Simulation summary

At the PET-OMat-S (machine-learned potential) level, Ag (Fm-3m) shows a volume of 17.9 Å³ per atom. When it is measured, the volume is 17.06 Å³/atom (diffraction). At the PBE level, HfZr2SnO8 (No. 38) (+0.5% biaxial strain parallel to (010)) shows a volume of 11.7 Å³ per atom. According to MACE-MPA-0 (machine-learned potential), Rh5B4 (No. 194) (uniaxially strained by -2% along [11-20]) has an energy relative to the unstrained cell of 2.146 meV/atom and a uniaxial stress, positive in tension of -3.078 GPa. According to PBEsol, In5P3Bi2 (I-4m2) has a formation energy of -0.03 eV per atom.